HfSe2, I substituting for Se in a sheet, under -0.8% of biaxial strain in its plane, 1 in 24 / DFT-PBE (remark: doubtful) / E_vac − E_F 4.93 eV
In3Sc, (111)-oriented slab, t ≈ 13 Å, outermost In atoms replaced with Ga / DFT-PBE / E_vac − E_F 3.99 eV
AlGaInP3 in Imm2, (010) facet, 4.0-Å-thick slab / HSE06@PBE / electron affinity χ 3.52 eV
TiNbAlC in P-6m2, neutral Ti vacancy, under +0.5% of biaxial strain in the (0001) plane, 32-atom cell / DFT-PBEsol / avg. 1NN radial relaxation around the defect (+ outward, − inward) 0.074 Å / max. displacement of host atoms 0.077 Å
AlGa3N3P in Cm, (010) facet, 6.7-Å-thick slab / DFT-HSE06 / E_vac − E_VBM 5.94 eV
Al5InN6 in Cm, neutral Al vacancy (site 1 of 5), cell size N_atoms = 36 / BLYP / net spin magnetization integrated over the cell 3 Bohr magnetons / highest spin magnetic moment among all atomic sites 0.554 Bohr magnetons
CuGaW2O8 in P2 / PW91 (remark: doubtful: it includes the strain energy of another functional's geometry) / enthalpy of formation -1.87 eV/atom
SnInAg in P3m1, (11-20) facet, 8.7-Å-thick slab / r2SCAN+D3(BJ) (remark: doubtful: it includes the strain energy of another functional's geometry) / surface energy γ 0.62 J m⁻²
Al2ScB5N8 in Cm / DFT-PBEsol (remark: doubtful: the cell and its end members may not have kept one structure) / ΔE_mix vs. Cm Al3B5N8 and Cm Sc3B5N8 115.2 meV atom⁻¹
CuSnO2 in P4mm, isolated sheet, 1-layer / DFT (LDA) / energy of cleavage 0.26 J m⁻²
In2AlP2Sb in P3m1, Ru substituting for In (site 3 of 4), 1 in 12 / DFT-PBEsol / a 4.190 Å / length of lattice vector c 20.52 Å / ⟨d⟩ from the doped site to its 4 NNs 2.259 Å / ΔV_atom/V_atom -1.952 %
δ-TiN, N-site S, on 1 of 16 sublattice sites / DFT-r2SCAN / near-Fermi-level density of states (DOS, window half-width ≈ 0.4 eV) 0.409 states/eV per atom
WSeS, isolated sheet / Stillinger-Weber (force field) (remark: doubtful: the cell and its end members may not have kept one structure) / E_mix (reference: WSe2 and WS2 sheets of the same type) 11.48 meV atom⁻¹
CdP2 in Pna21 / PET-MAD-S 1.6 (machine-learned potential) / V/N 23.4 Å^3/atom; vs experiment: volume 23.07 Å³/atom (diffraction)
CuCo in P-3m1, (10-10) facet, 6.4-Å-thick slab / DFT-PBEsol / net spin moment 0.83 μ_B/atom
Bi2PbSe4 in R-3m, isolated sheet, 2-layer / r2SCAN+rVV10 / reciprocal of the direction-averaged inverse hole effective mass 0.511 m0
NbRu2Al in P4/mmm, (110) surface, 6.5 Å film / DFT-PBE / E_vac − E_F 4.63 eV
orthorhombic InLaO3, (001) facet, 5.8-Å-thick slab / DFT-PBE / surface energy γ 0.90 J m⁻²
TiGeSi2N4O2 in P1 / SevenNet-l3i5 (machine-learned potential) / compression modulus 108 GPa
Pb2FeTaO6 in Fm-3m / DFT-r2SCAN (remark: not the ground state) / calculated largest energy gap near the Fermi level 1.254 eV / calculated ε(lowest unoccupied) − ε(highest occupied) 1.254 eV
AlBN2 in Pmc21, (010) facet, 20.1-Å-thick slab / DFT-PBE / calculated bandgap 2.04 eV
MnFe2 in I4/mmm, (001) facet, 15.9-Å-thick slab / DFT-PBEsol (remark: doubtful) / calculated bandgap 0.00 eV
Bi2Sb2Se3STe2 in Pm, isolated sheet, 2-layer / HSE06+D3(BJ) / calculated bandgap 1.05 eV
ZnMgTe2 in R3m, (11-20) facet, 4.4-Å-thick slab / PW91 (remark: doubtful: it includes the strain energy of another functional's geometry) / surface energy γ 0.22 J m⁻²
Sn2GeS2Se4, Se-site As (site 1 of 4) in a sheet, 25% As substitution / PBE+D3(BJ) (remark: doubtful) / E_vac − E_F 4.56 eV
SnO2 in P3221, (0001) facet, 10.4-Å-thick slab / DFT-PBE (remark: doubtful: it includes the strain energy of another functional's geometry) / surface energy γ 0.66 J m⁻²
NbMo2 in P-3m1, (10-10) surface, 13.1 Å film / DFT-PBEsol (remark: doubtful: the cells may differ in a second way, such as a distortion that only some of them made, so their differences needn't come from the stated change) / nearest-neighbor distance averaged over all atoms 2.548 Å / geometric slab thickness excluding atomic radii 10.85 Å / closest atom–atom distance 2.513 Å
ReKO4 in C2/c, neutral H interstitial, cell size N_atoms = 24 / DFT (LDA) / net spin magnetization integrated over the cell 1 Bohr magnetons
In3PAsSb in Cm, (010) facet, 6.5-Å-thick slab / DFT-HSE06 / E_vac − E_VBM 5.28 eV
Ga3NAs2 in Imm2 / DFT-PBEsol / near-Fermi-level density of states (DOS, window half-width ≈ 0.2 eV) 0.039 states/eV per atom
MoS2, sheet / HSE03 / E_vac − E_VBM 6.20 eV
AlAg3 in Pmmn / DFT-PBEsol / V/N 16.2 Å^3/atom